We ran r2SCAN meta-GGA on BeMgO$_{3}$Zn in No. 182 and found that its calculated minimum direct energy gap is 3.78 eV.
We ran HSE06 hybrid DFT on weberite Ca$_{2}$O$_{7}$Sb$_{2}$ and found that its calculated minimum direct energy gap is 4.08 eV.
We ran r²SCAN+rVV10 on O$_{7}$TiY$_{2}$ in No. 2 and found that its calculated minimum direct energy gap is 1.72 eV.
When Mg$_{2}$Se$_{4}$Zr in No. 65 is calculated with HSE06 hybrid DFT, the calculated minimum direct energy gap is 1.53 eV and the calculated E$_{g}$ (with SOC) is 1.37 eV.
We ran r²SCAN+U on Cu$_{4}$FeO$_{6}$Ti in No. 12 and found that its calculated minimum direct energy gap is 1.28 eV.
We ran r2SCAN meta-GGA on GaSrTe$_{4}$Y in No. 12 and found that its calculated minimum direct energy gap is 1.23 eV.
We ran HSE06 hybrid DFT on LiCaAs in Pnma and found that its calculated minimum direct energy gap is 1.79 eV.
When V2O5 in Pnma is calculated with HSE06 hybrid DFT, the calculated minimum direct energy gap is 3.21 eV. Experiment gives V2O5 (Pmmn) a smallest direct gap of 2.3 eV (powder, diffuse reflectance).